Computed values

- chalcopyrite CuGaSe$_{2}$: HSE computed smallest direct gap 1.358 eV; vs experiment: band gap = 1.7 eV (experimental value quoted from Samanta)
- CuPt$_{7}$Zn (P312, No. 149): HSE computed band gap 0.00 eV
- Co$_{2}$CuRu (P4/mmm, No. 123), Fe substituting for Cu, 1 out of 8: GGA-PBEsol (remark: doubtful) substitution energy -0.43 eV
- AsBa$_{2}$BiH$_{2}$Mg$_{2}$ (P2$_{1}$/m, No. 11): WC volume 24.0 Å³ per atom
- Cu$_{3}$MgNi$_{2}$ (C2/m, No. 12), Pt substituting for Cu, 1 out of 18: r²SCAN (remark: doubtful: it includes the strain energy of another functional's geometry) substitution energy -1.00 eV
- Hf2AsP (P63/mmc): r²SCAN density of states within about 0.4 eV of the Fermi level 0.244 states/eV per atom
- MoSe$_{8}$Ti$_{2}$Zr, S substituting for Se (next to 1 Mo and 2 Ti) in a sheet, 1 out of 16: r²SCAN+D3(BJ)-ATM work function 5.60 eV
- Al$_{3}$Hf$_{2}$Ru (10-10) surface (P6$_{3}$/mmc, No. 194), 9.0 Å thin film: BEEF-vdW work function 3.96 eV
- Al$_{3}$Ca$_{3}$Ge$_{2}$Zn (P31m, No. 157), As substituting for Ge, 1 out of 6: HSE12s density of states within about 0.4 eV of the Fermi level 0.283 states/eV per atom
- Cd$_{2}$MgSe$_{3}$ (11-20) surface (P-3m1, No. 164), 7.9 Å thin film: MS2 ionization energy 5.24 eV
- Al$_{3}$B$_{2}$Fe$_{5}$ (P4/mbm, No. 127), neutral vacancy on the Al sublattice (15-fold site), simulation box of 40 atoms: PBEsol+DMFT largest lasting moment of a d shell in the paramagnet 1.179 μB, largest instantaneous moment of a d shell 1.978 μB
- AgAu$_{2}$C$_{6}$Na$_{3}$ (C2/m, No. 12): r²SCAN+rVV10 formation energy 0.26 eV per atom